According to HSE06, 87R-SiC (space group R3m) (+1.2% biaxial strain in the (11-20) plane) has a calculated band gap of 2.75 eV. As measured, unstrained SiC (6-layer polytype, P63mc) has a band gap of 3.02 eV (an indirect gap, less the exciton's binding energy, at 4.2 K, by photoluminescence).
At the LDA (VWN) level, intermetallic InGa2 (space group No. 139) ((001) in-plane biaxial strain of +3%, no out-of-plane cell relaxation) shows a density of states within about 0.2 eV of the Fermi level of 0.437 states/eV per atom and a mean Fermi velocity of 12.52 10⁵ m/s.